Computed values

r2SCAN+rVV10 run on BaInAlSe4 [Ama2] finished: decomposition energy (negative if stable) = 10 meV per atom
HSE06 hybrid DFT run on hexagonal diyttrium dioxide sulfide [P-3m1] finished: calculated band gap Eg = 4.14 eV [measured: band gap = 4.6 eV]
r2SCAN+rVV10 run on Sb2S3 (diantimony trisulfide) [P2_1/m] finished: formation energy from the elements = -0.28 eV per atom [measured: Sb2S3 (amorphous): formation enthalpy = -147 kJ/mol (298 K)]
r2SCAN meta-GGA run on YFe2Co3 [P6/mmm] finished: atomic volume = 14.2 Å3/atom